First-principles data

formula  space group  experiment  method  compression modulus [GPa]
Cu2AlGaO4  Imm2, orthorhombic  -  SevenNet-0 (machine-learned potential)  162
WNbCSi  R3m  -  MACE-MPA-0 (machine-learned potential)  170
WMoS6  P4/mmm  -  PET-OMAD-S (machine-learned potential)  96
rock salt stannous telluride  Fm-3m, cubic  bulk modulus = 37.8 GPa (isotropic average of measured elastic constants)  DFT (PBE)  41
NbMoN2  P-6m2, hexagonal  -  MACE-MPA-0 (machine-learned potential)  424
rhombohedral elemental antimony  R-3m, rhombohedral  bulk modulus = 39.8 GPa  PET-OMat-S (machine-learned potential)  39
cubic perovskite rubidium germanium triiodide  -  -  r2SCAN meta-GGA  20
C15 ZrZn2  -  -  DFT (PBE)  104